[HSE06@PBE] ZrS2 (P-3m1), sheet, 3 layers: ionization potential = 6.9 eV [experiment: ZrS2 (P-3m1): ionisation energy = 6.9 eV (single crystal, (001) face, photoemission threshold)]
[HSE] GeInO₇ScSi (P1, #1): calculated band gap = 5.2 eV
[GGA-PBEsol] FeW₃ (Fm3̄m, #225): bulk modulus = 288 GPa
[PET-OMat-S (machine-learned potential)] GeMgN₂ (P3m1, #156): bulk modulus = 125 GPa